DFT results

ordered Ge₀.₂₅Si₀.₇₅ [R3m]; SevenNet-l3i5 (machine-learned potential); V/N: 21 Å³ per atom
In₄GaPAs₄ [R3m]; DFT (PBEsol); incompressibility: 59 GPa
2H-TaS2 [P63/mmc], sheet, 5 layers; PBE+D3(BJ); energy of cleavage: 0.6 J m⁻²
Th₈CdCu₃ [P422]; DFT (PBEsol); incompressibility: 80 GPa
InGaO₃ [R3c], neutral Ga-site vacancy (V_Ga), 40 atoms per supercell, pure elements as reference; SevenNet-0 (machine-learned potential); E_form: 8.2 eV
CuPt-ordered In₀.₅Al₀.₅P [R3m]; hybrid DFT (HSE06); theoretical smallest valence-to-conduction band gap at the same k-point: 2.260 eV; vs measured: In0.5Al0.5P (alloy, F-43m): smallest direct gap 2.69 eV (film, 5 K)
(100)-oriented NbSiAs surface [P4/nmm], film 8.7 angstroms in thickness; DFT (PBE); N(E) within ~0.2 eV of E_F: 0.490 states/eV per atom
L10 FePt [P4/mmm], (110) surface, 5.7 Å film; WC; N(E) within ~0.2 eV of E_F: 0.960 states/eV per atom; maximum site-projected spin moment: 3.198 μB
LaRu₂P₂ [I4/mmm], substitutional Co impurity at the Ru site (Co_Ru), substituted fraction x = 1/10; DFT (PBE) (remark: doubtful: it includes the strain energy of another functional's geometry); substitution energy E_sub: 0.2 eV
HfZr₂N₃ [P3̄m1], substitutional Nb impurity at the Hf site (Nb_Hf), substituted fraction x = 1/4; DFT (PBE); N(E) within ~0.4 eV of E_F: 0.326 states/eV per atom
(001)-oriented RuCo₅ surface [P2/m], film 6.2 angstroms in thickness; DFT (r2SCAN); N(E) within ~0.2 eV of E_F: 1.034 states/eV per atom; spin polarisation of the electronic states near the Fermi level: -50.97 %; maximum site-projected spin moment: 2.032 μB
Ge2SiC [R3m]; PBE+D3(BJ) (remark: doubtful: it includes the strain energy of another functional's geometry); E_f: 0.5 eV atom⁻¹
Cu2SnBi [P-6m2], Cd substituting for Sn, 1 in 8; DFT (PBE); substitution energy E_sub: 0.3 eV
BaHgPb [C2/m]; DFT (PBEsol); a-axis lattice constant: 12.00 Å; unit cell dimension b: 5.248 Å; c: 8.421 Å; ρ: 9.447 g/cm³; average nearest-neighbor distance: 3.165 Å; lattice parameter β (conventional cell): 133.7 deg
LaIrGe [I4₁md], substitutional Pb impurity at the Ir site (Pb_Ir), substituted fraction x = 1/10; DFT (PBEsol); N(E) within ~0.4 eV of E_F: 0.704 states/eV per atom
ordered Sc₀.₅In₀.₅N [C2/m]; DFT (LDA); theoretical smallest valence-to-conduction band gap at the same k-point: 1.350 eV